Within HSE06 hybrid DFT, neutral antisite Se on the Pb sublattice in MgPb2S2Se (P-3m1) (24-atom supercell) is found to have a computed widest gap near the Fermi level of 1.021 eV and a computed gap between filled and empty levels of 1.021 eV.

Within HSE12s, WO2(1 1 0) (Fm-3m) (thickness t = 13.8 Å) is found to have a density of states within about 0.2 eV of the Fermi level of 0.463 states/eV per atom.

Within PBEsol+DMFT, MnCoGe (P6_3/mmc) is found to have a largest lasting moment of a d shell in the paramagnet of 2.750 μB and a largest instantaneous moment of a d shell of 3.093 μB.

Within SevenNet-0 (machine-learned potential), Sr5O4(1 0 0) (I4/m) (thickness t = 8.2 Å) is found to have a surface energy of 0.21 J/m².

Within HSE06 hybrid DFT, RuNi4Al5(1 1 0) (P4/mmm) (thickness t = 6.2 Å) is found to have a computed band gap of 0.00 eV.

A (10-11) surface slab of MgZr2 (thickness ≈ 14 Å, Cd substituted for the outermost Mg) was studied in TM, where its work function equals 4.02 eV.

A substitutional Bi impurity at the Zn site (site 1 of 2) in β-ZnP2 (site fraction 1/16) was studied in TASK, where its computed widest gap near the Fermi level equals 0.696 eV and its computed gap between filled and empty levels equals 0.000 eV. In the lab, undoped ZnP2 (P21/c) shows a band gap of 1.6 eV (a direct gap, at an unstated temperature, from exciton absorption spectra).

The (110) surface of WPtAu (P4/nmm) (9.8 Å film) was studied in optB88-vdW, where its work function equals 5.22 eV.

Within CAM-B3LYP, In8As7Sb (R3) (remark: doubtful) is found to have a computed widest gap near the Fermi level of 1.130 eV and a computed gap between filled and empty levels of 1.130 eV.

Within PET-OMat-S (machine-learned potential), Ag2HgGeS3Se (Cm) is found to have a volume of 24.7 Å³ per atom.

A substitutional Ba impurity at the Rb site in Rb2PdAgF6 (I4/mmm) (site fraction 1/6) was studied in vdW-DF, where its density of states within about 0.4 eV of the Fermi level equals 0.328 states/eV per atom.

Zr2Si(1 0 0) (I4/mmm) (thickness t = 3.9 Å) was studied in DFT-LDA, where its computed band gap equals 0.00 eV. When bulk Zr2Si (tetragonal, I4/mcm) is measured, the band gap is 0 eV (metallic, no gap).

Within r2SCAN meta-GGA, a neutral Sn-on-Pd antisite in PdCuSn (I4/mmm) (30-atom cell) is found to have a mean outward shift of the defect site's first shell of neighbours of 0.140 Å and a largest shift of a host atom of 0.213 Å.

YHf2Rh3 (P4/mmm) was studied in vdW-DF3-opt1 (remark: doubtful: it includes the strain energy of another functional's geometry), where its energy of formation equals -0.87 eV per atom.

Within HSE06 hybrid DFT, In2HfSe3 (P2_1/m) is found to have a computed band gap of 0.50 eV.

Pb3CdS4 (Imm2) was studied in r2SCAN+rVV10, where its volume equals 24.8 Å³ per atom.

Within DFT (PBEsol), a substitutional Sn impurity at the Se site in hexagonal CdSe (site fraction 1/18) (remark: doubtful: the moment doesn't fit the electron count, so bands are partly filled on this k-mesh) is found to have a net spin moment of the cell of 2.25 μB and a largest spin moment on one atom of 0.503 μB.

A substitutional Cd impurity at the In site (site 2 of 3) in In5Ga2Sb7 (F222) (20% Cd substitution) was studied in r2SCAN+SOC, where its density of states within about 0.4 eV of the Fermi level equals 0.384 states/eV per atom.

In6GaN7 (I-4m2) was studied in GFN1-xTB (tight binding), where its shear modulus (Hill average) equals 32.60 GPa, its Young's modulus (Hill average) equals 86.07 GPa, its elastic constant C11 equals 127.1 GPa, its elastic constant C12 equals 49.40 GPa, its elastic constant C13 equals 63.42 GPa and its elastic constant C33 equals 111.1 GPa.

Within BEEF-vdW, a neutral missing La atom (next to 1 Cu and 1 O) in La4Cu2O (I4/mmm) (supercell size: 35 atoms, reference: pure elements) (remark: doubtful: it includes the strain energy of another functional's geometry) is found to have a defect formation energy of 1.63 eV.

Within r2SCAN meta-GGA, V5Ge(1 0 0) (Cmmm) (thickness t = 4.1 Å) is found to have a work function of 4.60 eV.

Within DFT (PBEsol), BeTlCl3(1 1 0) (C2/m) (thickness t = 13.6 Å) is found to have an ionization potential of 6.83 eV.

Within DFT (PBEsol), a neutral Rb vacancy (next to 4 As, 2 Cs, 4 Cu and 5 Rb) in CsRb3Cu2As2 (Pm) (32-atom cell, from the pure elements) is found to have a defect formation energy of 0.99 eV.

Within DFT (PBEsol), Sc5ZrAu4(1 1 0) (P4/mmm) (thickness t = 4.7 Å) is found to have a work function of 3.60 eV.